Q: What does SevenNet-l3i5 (machine-learned potential) give for tetragonal TiMo5Al2 [P-4m2]?
A: The elastic constant C44 is 64.47 GPa, the Poisson's ratio (Hill average) is 0.352, the longitudinal speed of sound in a polycrystal is 6.433 km/s, the transverse speed of sound in a polycrystal is 3.076 km/s and the elastic Debye temperature is 414.3 K.

Q: What does r2SCAN give for tetragonal Sc3Ni2Ag [P4/mmm] (ε_biax = -1.2% in the (100) plane)?
A: The volume is 16.9 Å³ per atom.

Task: estimate the r2SCAN result for orthorhombic Ti7W5 [Cmmm].
Answer: longest distance from Ti to its first shell of neighbours 3.510 Å

Q: What does HSE06 give for K2NiF4-type dicalcium silicate [I4/mmm] (pressurized to 4 GPa)?
A: The change in volume is -2.200 %.

Task: estimate the PBEsol result for monoclinic Ti3Co2PtSi3 [Cm] (+3% axial strain in the [001] direction).
Answer: density of states within about 0.2 eV of the Fermi level 0.711 states/eV per atom, energy relative to the unstrained cell 6.379 meV/atom and uniaxial stress, positive in tension 4.820 GPa

As measured, CdZnSe2 (alloy, F-43m) has a band gap of 2.1 eV (experimental value quoted from Adachi's 2009 compilation).
Q: What does SCAN give for trigonal CdZnSe2 [P3m1]?
A: The calculated band gap is 1.12 eV.

Q: What does r2SCAN give for tetragonal Sr2Sc2O5 [P4/mmm] (ε_biax = -1.5% in the (100) plane)?
A: The energy relative to the unstrained cell is 2.241 meV/atom and the mean in-plane stress, positive in tension is -1.839 GPa.

Task: estimate the r2SCAN result for hexagonal TiNiGe [P-6m2].
Answer: density of states within about 0.2 eV of the Fermi level 0.625 states/eV per atom, mean Fermi velocity 3.180 10⁵ m/s, shear modulus (Hill average) 82.07 GPa, Young's modulus (Hill average) 211.6 GPa, elastic constant C11 317.5 GPa and elastic constant C12 141.3 GPa

Q: What does MACE-MPA-0 (machine-learned potential) give for cubic MgCr5S8 [F-43m]?
A: The bulk modulus is 78 GPa.

Q: What does PBEsol give for orthorhombic Ag3GeS4 [Pmn21]?
A: The formation energy is -0.17 eV per atom.

Q: What does N12-SX give for rhombohedral Sc5CuSe6S2 [R3m] ((0001)-plane biaxial strain: +1%, cell clamped out of plane)?
A: The calculated smallest direct gap is 1.911 eV.

Q: What does BEEF-vdW give for cubic TbPtP [F-43m]?
A: The lowest optical phonon at the zone centre (negative if imaginary) is 96.76 cm⁻¹.